Calculated properties

| formula | space group | case | theory | remark | result | measured |
|---|---|---|---|---|---|---|
| orthorhombic TaBiSr₂O₆ | Pmm2, #25 | - | PET-OMAD-S+D3(BJ) (machine-learned potential) | - | average volume per atom 16.0 Å³/atom | - |
| tetragonal Ni₃Ir₃FeGe | P4mm, #99 | - | MACE-MPA-0 (machine-learned potential) | not the ground state; without LO-TO splitting | highest optical phonon frequency at Γ 222 cm⁻¹ | - |
| cubic In₃Mg | Pm3̄m, #221 | - | MACE-MPA-0 (machine-learned potential) | - | longitudinal sound velocity vl (polycrystalline) 2.828 km s⁻¹; transverse elastic wave velocity in the polycrystal 1.222 km s⁻¹; θD^el 140.3 K | - |
| Ge9Si5 | R3m | - | DFT (PBEsol) | - | CBM effective mass 0.25 m_0 | - |
| rhombohedral VAlC₂ | R3m, #160 | - | LAK | doubtful: it includes the strain energy of another functional's geometry | formation enthalpy 0.01 eV atom⁻¹ | - |
| monoclinic GeSiO₄ | C2, #5 | (001) plane strained biaxially by +1.5% | DFT (PBE) | - | largest O–ligand distance in the first coordination shell 1.758 Å; (001) out-of-plane strain -0.246 % | - |
| fcc gold | - | (001) plane strained biaxially by +3% | WC | - | density of states within about 0.2 eV of the Fermi energy 0.295 states/eV per atom; mean Fermi velocity ⟨vF⟩ 13.23 10⁵ m/s | - |
| Ag2CuBi | Pmm2 | - | SevenNet-l3i5 (machine-learned potential) | without LO-TO splitting | highest optical phonon frequency at Γ 145 cm⁻¹ | - |
| Sn2GeSiO8 | Imm2 | - | rigid-ion Morse (force field) | - | average volume per atom 10.4 Å³/atom | - |
| trigonal HfRbCsF₆ | P3m1, #156 | - | DFT (PBEsol) | - | lattice constant a 6.229 Å; c 4.905 Å; density ρ 5.146 g/cm3; ⟨dNN⟩ 2.219 Å | - |
| orthorhombic SnSi₃Ge₄ | Amm2, #38 | (001) plane strained biaxially by +2.4% | DFT (PBEsol) | doubtful: the gap is so narrow that the bands may be crossed or inverted | theoretical energy gap 0.02 eV | - |
| monoclinic Al₅Ni₂CoPt₂ | C2/m, #12 | uniaxially strained by -1.6% along [010] | PET-OMat-S (machine-learned potential) | - | average volume per atom 13.1 Å³/atom | - |
| cubic Al₃Co | Pm3̄m, #221 | uniaxially strained by +2.4% along [111] | SCAN | doubtful | mean Fermi velocity ⟨vF⟩ 5.841 10⁵ m/s | - |
| orthorhombic AlGaNP | Pmc2₁, #26 | - | DFT-LDA | - | directional harmonic mean hole mass ⟨1/mh*⟩⁻¹ 0.390 m_0 | - |
| rhombohedral Ag₂ClI | R3̄m, #166 | - | DFT (PBE) | - | CBM effective mass 0.20 m_0 | - |
| Sr2PbSnO6 | C2/m | on the lattice of Ba2PbSnO6 | DFT (PBE) | - | ⟨dNN⟩ 2.237 Å; Sr-site bond length averaged over the 12 nearest neighbours 3.046 Å | - |
| tetragonal Sn₂KCsCl₆ | P4/mmm, #123 | - | DFT (PBEsol) | - | CBM effective mass 0.13 m_0 | - |
| orthorhombic WTiAs₂ | Imm2, #44 | (010) plane strained biaxially by -1% | PET-OMat-S (machine-learned potential) | - | average volume per atom 16.5 Å³/atom | - |
| gallium selenide | - | nanosheet | GLLB-SC | - | theoretical Eg (direct) 3.295 eV | - |
| trigonal Al₃CuCo | P3m1, #156 | - | PET-OMat-S (machine-learned potential) | - | B0 120 GPa | - |
| HfNb2WN4 | Pmm2 | - | DFT (PBEsol) | - | theoretical energy gap 0.00 eV | - |
| 8H-SiC | P63mc | +2% biaxial strain in the (0001) plane | HSE06@PBE | - | theoretical Eg (direct) 3.883 eV | unstrained SiC (cubic, F-43m): smallest direct gap = 6.0 eV (300 K) |
| GeSi9 | Imm2 | - | DFT (PBE) | - | theoretical Eg (direct) 0.766 eV | - |
| hcp La | P63/mmc | - | DFT (PBE) | - | average volume per atom 37.7 Å³/atom | La (Fm-3m): volume = 37.13 Å³/atom (diffraction) |